Computed values

Q: What does PBEsol give for BaScHg2Al2 (P-3m1) (remark: without LO-TO splitting)?
A: The highest zone-center phonon is 276 cm⁻¹.

Q: What does AM05 give for Ca4Zn (I4/mmm, No. 139)?
A: The formation energy is -0.02 eV per atom.

Task: estimate the mTASK result for BIBO (bismuth triborate).
Answer: theoretical band gap 5.75 eV
Measurements on it find a band gap of 4.55 eV (single crystal).

Q: What does SOGGA give for Au2InZn3 (P-4m2) (remark: doubtful)?
A: The density of states within about 0.2 eV of the Fermi level is 0.316 states/eV per atom.